DFT results

With PET-OMat-S (machine-learned potential), we obtain for Ga1 In1 O7 Zn4 (space group P6_3/mmc) (biaxially strained by +1.2% in the (0001) plane) a volume of 12.5 Å³ per atom.
With DFT-PBE, we obtain for bct In a volume of 27.7 Å³ per atom. In experiments on it, the volume is 26.02 Å³/atom (diffraction).
Calculations on Ge1 N8 Si5 (space group R-3m) (biaxially strained by -1% in the (0001) plane) with GFN1-xTB (tight binding) yield a volume of 9.1 Å³ per atom.
Calculations on Cd4Zn2SSe5 (space group P3m1) (-1% biaxial strain in the (0001) plane) with DFT-PBEsol yield a volume of 25.4 Å³ per atom.
Calculations on Cd3 Mg4 O7 (space group Imm2) (-1% [010] uniaxial strain) with DFT-PBEsol yield a volume of 13.6 Å³ per atom.
Calculations on In1 N5 Sc2 Y2 (space group Immm) with DFT-PBEsol yield a volume of 12.8 Å³ per atom.
With MACE-MPA-0 (machine-learned potential), we obtain for Co1 Mn1 Sb4 (space group P2/m) (-2% [100] uniaxial strain) a volume of 21.3 Å³ per atom.
With CHGNet 0.3.0 (machine-learned potential), we obtain for S1 Sn1 (space group P6_3mc) a volume of 30.5 Å³ per atom. Experimentally, S1 Sn1 (Pnma) has a volume of 24.19 Å³/atom (diffraction).
Calculations on C3 Ge1 Sn1 Ti3 (space group P3m1) with rVV10 yield a volume of 16.2 Å³ per atom.
Calculations on Co3 Ni1 Si4 (space group R3) with DFT-PBE yield a volume of 11.0 Å³ per atom.
With Tersoff (force field), we obtain for α-quartz SiO2 (space group P3121) (+2.4% biaxial strain in the (0001) plane) a volume of 14.0 Å³ per atom. As measured, unstrained SiO2 (P3121) has a volume of 12.58 Å³/atom (diffraction).
Calculations on GaAl2N3 (space group P3m1) (+1% biaxial strain in the (0001) plane) with DFT-PBE yield a volume of 11.2 Å³ per atom.